Mn3Fe2Si3 (P63/mcm): theory against experiment

Lattice constant c: calculated: r2SCAN 4.701 Å; PBEsol 4.605 Å | experiment: 4.756 Å (hexagonal Mn5Si3-type, single crystal, 300 K, synchrotron single-crystal X-ray diffraction); 4.763 Å (300 K, time-of-flight neutron powder diffraction)
Lattice constant a: calculated: PBEsol 6.571 Å; r2SCAN 6.915 Å | experiment: 6.853 Å (hexagonal Mn5Si3-type, single crystal, 300 K, synchrotron single-crystal X-ray diffraction); 6.863 Å (300 K, time-of-flight neutron powder diffraction)